DFT results

rhombohedral AgBiSe2 in R-3m | PBE+D3 | volume per atom: 24.5 Å³/atom [measured: volume = 24.77 Å³/atom (diffraction)]
Cd2ZnCl6 in C2/m, +1.6% biaxial strain in the (010) plane | PET-MAD-S 1.6+D3(BJ) (machine-learned potential) | volume per atom: 24.0 Å³/atom
Sr2SnRuO6 in #12 | r2SCAN meta-GGA | volume per atom: 12.7 Å³/atom
RuRhCo2Al4 in #25, +1% [001] uniaxial strain | MACE-MPA-0 (machine-learned potential) | volume per atom: 12.7 Å³/atom